Computed values

HSE gives Mg6Se5S [P-62m] a computed smallest direct gap of 3.487 eV. HSE06@PBE gives HBr phase III (-1.2% equibiaxial strain in (001)) a computed smallest direct gap of 5.838 eV. HSE gives trigonal LiGeBiTe3 [#156] a computed smallest direct gap of 1.399 eV, a shear modulus (Hill average) of 14.92 GPa, a Young's modulus (Hill average) of 38.86 GPa, an elastic constant C11 of 71.20 GPa, an elastic constant C12 of 21.18 GPa and an elastic constant C13 of 17.86 GPa. GW (G0W0@HSE06) predicts that rhombohedral CaSnC2O6 [#148] has a computed smallest direct gap of 6.046 eV. HSE predicts that monoclinic InGa4N5 [#8] (at 1.5 GPa) has a computed smallest direct gap of 2.262 eV. Measurements on InGa4N5 (alloy, P63mc) find a band gap of 2.66 eV (film, 45 nm, band-edge photoluminescence peak). GGA-PBEsol predicts that monoclinic BeMg2Te2Se [#8] has a computed smallest direct gap of 1.557 eV. HSE06+D3(BJ) predicts that triclinic C46H26Br6N8O12 [#2] has a computed smallest direct gap of 2.276 eV. HSE06@PBE predicts that tetragonal AlBN2 [#115] (-1.5% equibiaxial strain in (110)) has a computed smallest direct gap of 4.354 eV.